{"compound": "orthorhombic AlGa3As2Sb2", "space_group": "Pmm2", "system": "+0.8% biaxial strain in the (100) plane", "method": "HSE06", "volume per atom [Å³ per atom]": 26}
{"compound": "monoclinic YC2 (yttrium dicarbide)", "space_group": "C2/m", "method": "PBEsol", "density of states within about 0.2 eV of the Fermi energy [states/eV per atom]": 0.116, "direction-averaged Drude plasma frequency [eV]": 3.063, "direction-averaged resistivity scaling figure of merit (ρ_0λ) [10⁻¹⁶ Ω m²]": 36.04}
{"compound": "LaNi2Mg", "space_group": "R-3m", "system": "on the lattice of LaNi2In", "method": "PBEsol", "resistivity ρ at 300 K [uOhm cm]": 28}
{"compound": "TaMo5", "space_group": "P-1", "method": "HSE12s", "density of states within about 0.4 eV of the Fermi energy [states/eV per atom]": 0.395}
{"compound": "trigonal Mg2SeCl2", "space_group": "P-3m1", "method": "TM", "harmonic average of the effective mass of holes over crystal directions [m_e]": 0.522}
{"compound": "rhombohedral Ge3C", "space_group": "R3m", "method": "r2SCAN", "remark": "doubtful: the average over energy may be far from the value at the Fermi level itself, and can even change the other way", "density of states within about 0.2 eV of the Fermi energy [states/eV per atom]": 0.107}
{"compound": "CsKO", "space_group": "R3m", "method": "MACE-MPA-0 (machine-learned potential)", "remark": "doubtful: it relaxed to a cell whose proportions differ from the given one's by over 8%; without LO-TO splitting", "highest optical phonon frequency at Γ [cm⁻¹]": 255}
{"compound": "orthorhombic stannous sulfide", "space_group": "Pnma", "system": "-1% uniaxial strain along [001]", "method": "optPBE-vdW", "volume per atom [Å³ per atom]": 26, "lab value": "unstrained SnS (Pnma): volume 24.54 Å³/atom (diffraction)"}
{"compound": "Sc2In2YN5", "space_group": "R3m", "method": "r2SCAN", "CBM effective mass [m_e]": 0.58}
{"compound": "rhombohedral InGaZnO4 (indium gallium zinc oxide)", "space_group": "R3m", "system": "-1.5% uniaxial strain along [1-100]", "method": "PBEsol", "energy relative to the unstrained structure [meV atom⁻¹]": 1.291, "uniaxial stress (tension positive) [GPa]": -2.315}
{"compound": "rhombohedral MgCaSe2", "space_group": "R3m", "method": "PBEsol on HSE06 bands + SOC", "directionally averaged electron mobility at 300 K [cm² V⁻¹ s⁻¹]": 20.81, "μ_n (⊥ c, T = 300 K) [cm² V⁻¹ s⁻¹]": 25.60, "mobility of electrons parallel to the c axis at T = 300 K [cm² V⁻¹ s⁻¹]": 11.23, "directionally averaged hole mobility at 300 K [cm² V⁻¹ s⁻¹]": 27.33, "hole mobility in the ab plane at 300 K [cm² V⁻¹ s⁻¹]": 12.72, "hole drift mobility μ_p (∥ c, T = 300 K) [cm² V⁻¹ s⁻¹]": 56.55}
{"compound": "AlSiTe3", "space_group": "C2/m", "method": "r2SCAN+rVV10", "a-axis length [Å]": 6.855, "b-axis length [Å]": 11.88, "lattice parameter c [Å]": 7.531, "calculated density [g/cm3]": 4.972, "mean nearest-neighbour (NN) spacing [Å]": 2.530, "β angle of the conventional unit cell [deg]": 107.5}
{"compound": "cubic Cs6OTe2", "space_group": "Fm-3m", "method": "PBEsol", "CBM effective mass [m_e]": 0.30}
{"compound": "triclinic SnCd2SiAsSb3", "space_group": "P1", "method": "PET-OMat-S (machine-learned potential)", "transverse elastic wave velocity in the polycrystal [km s⁻¹]": 1.932, "elastic-constant Debye temperature T_D [K]": 202.1}
{"compound": "orthorhombic Ru4Sr2Si2AsP", "space_group": "Amm2", "system": "-2% uniaxial strain along [010]", "method": "r2SCAN", "lowest ω_opt(Γ) (< 0 if imaginary) [cm⁻¹]": 113.9}
{"compound": "orthorhombic Zn3Cd2Se4Te", "space_group": "Imm2", "method": "r2SCAN", "CBM effective mass [m_e]": 0.11}